Computed values

At the vdW-DF3-opt2 level, L21 Cu2NiSn shows an E_f of 0.04 eV atom⁻¹. In the lab, Cu2NiSn (alloy, Fm-3m) shows a formation enthalpy of -56.39 kJ/mol (298 K, tin solution drop calorimetry).
According to optB86b-vdW, orthorhombic I has a unit cell dimension a of 7.321 angstrom, a unit-cell edge length b of 4.515 angstrom and a c lattice constant of 9.687 angstrom. Measurements on it find a = 7.258, b = 4.783, c = 9.824 Å (293 K, selected crystallographic value, on the paper's own axes).
According to G0W0 from PBE, CdGeP2 chalcopyrite (on the r2SCAN structure) has a calculated electronic band gap of 1.44 eV. Experimentally, it has a band gap of 1.8 eV (0 K).
According to RPBE, rhombohedral B1 Na1 O2 (R-3c, No. 167) has a unit cell dimension a of 12.131 angstrom and a c lattice constant of 6.908 angstrom. In experiments on it, a = 11.93, c = 6.46 Å.
At the RPBE level, hexagonal B1 Pt2 (P63/mmc, No. 194) shows a unit cell dimension a of 2.959 angstrom and a c lattice constant of 10.467 angstrom.
At the B3LYP level, cubic ZrO2 (Fm-3m) (remark: without LO-TO splitting) shows a highest-frequency Γ mode without LO–TO splitting of 567 cm⁻¹. When ZrO2 (monoclinic, P21/c) is measured, the highest zone-centre phonon is 753 cm⁻¹ (powder, Raman spectroscopy).
According to RPBE, bismite (Bi2O3) has an E_f of -1.06 eV atom⁻¹. Experimentally, it has a formation enthalpy of -578 kJ/mol (298 K).
According to DFT (PBE), orthorhombic Gd1 S3 Sc1 (Pnma, No. 62) has a calculated electronic band gap of 1.16 eV. Measurements on it find a band gap of 2.1 eV (optical band gap).
According to HSEsol, orthorhombic Ca2 Cu1 O3 (Immm, No. 71) has a compression modulus of 131 GPa.
According to revPBE+D3, parascandolaite (KMgF3) (remark: without LO-TO splitting) has a highest-frequency Γ mode without LO–TO splitting of 437 cm⁻¹. When it is measured, the highest zone-centre phonon is 456.7 cm⁻¹ (single crystal, infrared reflectivity at room temperature).
At the DFT (PBE) level, 3R-ZrCl2 (R3m, No. 160) shows a calculated electronic band gap of 0.90 eV.
According to HSE06+D3, WTe2 (Pmn21) (remark: the same as without the splitting, since it is a metal in HSE06+D3) has a highest Γ-point phonon frequency including LO-TO splitting of 254 cm⁻¹.
At the revTPSS level, orthorhombic CsPbBr3 (Pnma) shows a shear modulus of a randomly oriented polycrystal of 6.72 GPa, an E_iso of 17.8 GPa, an isotropic Poisson ratio ν of 0.325, an elastic tensor component C11 of 27.3 GPa, an elastic tensor component C12 of 9.5 GPa and an elastic tensor component C13 of 15.9 GPa. Experimentally, it has a Young's modulus of 15.8 GPa.
According to G0W0 from r²SCAN, plus r²SCAN's shift by spin-orbit coupling, orthorhombic Ba3 Cl1 O10 P3 (Pca21, No. 29) (on the r2SCAN structure) has a calculated minimum direct band gap of 8.42 eV.
According to r²SCAN+D4, KSb5S8 (Pc) has an E_f of -0.48 eV atom⁻¹.
According to DFT (PBE), zero-dimensional perovskite Cs4PbBr6 has a V/N of 45.6 Å3/atom. Measurements on it find a volume of 42.74 Å³/atom (293 K, diffraction).